Task: estimate the PBEsol+D3(BJ)-ATM result for cubic CsK$_2$P in Fm$\bar{3}$m, no. 225 (remark: without LO-TO splitting).
Answer: maximum zone-center phonon frequency (no LO-TO splitting) 144 1/cm

Task: estimate the DFT-LDA result for antiperovskite Sc$_3$InN in Pm$\bar{3}$m, no. 221 (-3% strain along [111], no Poisson relaxation) (remark: without LO-TO splitting).
Answer: maximum zone-center phonon frequency (no LO-TO splitting) 543 1/cm

Q: What does GGA-PBEsol give for trigonal WMoSi$_2$C$_4$ in P3m1, no. 156 (remark: without LO-TO splitting)?
A: The maximum zone-center phonon frequency (no LO-TO splitting) is 817 1/cm.

Task: estimate the PET-MAD-S 1.6 (machine-learned potential) result for monoclinic LiHBrI in Pm, no. 6 (remark: without LO-TO splitting).
Answer: maximum zone-center phonon frequency (no LO-TO splitting) 2360 1/cm

Task: estimate the MACE-MPA-0 (machine-learned potential) result for rhombohedral Sr$_3$La$_4$O$_9$ in R32, no. 155 (remark: without LO-TO splitting).
Answer: maximum zone-center phonon frequency (no LO-TO splitting) 571 1/cm

Task: estimate the PBEsol+D3(BJ) result for antifluorite dilithium oxide (remark: without LO-TO splitting).
Answer: maximum zone-center phonon frequency (no LO-TO splitting) 579 1/cm
When it is measured, the highest zone-centre phonon is 520 cm⁻¹ (antifluorite, powder, Raman spectroscopy).

Task: estimate the r2SCAN meta-GGA result for rhombohedral CdLa$_2$SiO$_6$ in R$\bar{3}$, no. 148 (remark: without LO-TO splitting).
Answer: maximum zone-center phonon frequency (no LO-TO splitting) 733 1/cm

Task: estimate the rVV10 result for trigonal ZrVS$_3$Se in P3m1, no. 156 (remark: without LO-TO splitting).
Answer: maximum zone-center phonon frequency (no LO-TO splitting) 350 1/cm

Q: What does r2SCAN meta-GGA give for tetragonal Pb$_2$CaAsBr$_2$Cl in P4/mmm, no. 123 (cell parameters taken from Pb$_2$CaSbBr$_2$Cl) (remark: without LO-TO splitting)?
A: The maximum zone-center phonon frequency (no LO-TO splitting) is 126 1/cm.

Task: estimate the GGA-PBEsol result for rhombohedral KB$_2$AsO$_6$ in R$\bar{3}$, no. 148 (remark: without LO-TO splitting).
Answer: maximum zone-center phonon frequency (no LO-TO splitting) 1219 1/cm

Task: estimate the r2SCAN meta-GGA result for tetragonal Ni$_2$Al in I4/mmm, no. 139 (cell parameters taken from Pt$_2$Al) (remark: without LO-TO splitting).
Answer: maximum zone-center phonon frequency (no LO-TO splitting) 213 1/cm

Task: estimate the PET-OMat-S (machine-learned potential) result for tetragonal Ag$_2$CuIn in I4/mmm, no. 139 (cell parameters taken from Pd$_2$CuIn) (remark: without LO-TO splitting).
Answer: maximum zone-center phonon frequency (no LO-TO splitting) 206 1/cm

Task: estimate the GGA-PBEsol result for cubic NaLiSe in F$\bar{4}$3m, no. 216 (remark: without LO-TO splitting).
Answer: maximum zone-center phonon frequency (no LO-TO splitting) 258 1/cm

Task: estimate the MACE-MPA-0 (machine-learned potential) result for tetragonal Y$_3$Co$_2$Zn in P4/mmm, no. 123 (remark: without LO-TO splitting).
Answer: maximum zone-center phonon frequency (no LO-TO splitting) 176 1/cm

Q: What does r2SCAN meta-GGA give for monoclinic LaYSc$_2$Au$_4$Ga$_4$ in C2/m, no. 12 (remark: without LO-TO splitting)?
A: The maximum zone-center phonon frequency (no LO-TO splitting) is 242 1/cm.

Task: estimate the PET-MAD-S 1.6+D3(BJ) (machine-learned potential) result for cubic CaNbOsGa in F$\bar{4}$3m, no. 216 (remark: without LO-TO splitting).
Answer: maximum zone-center phonon frequency (no LO-TO splitting) 293 1/cm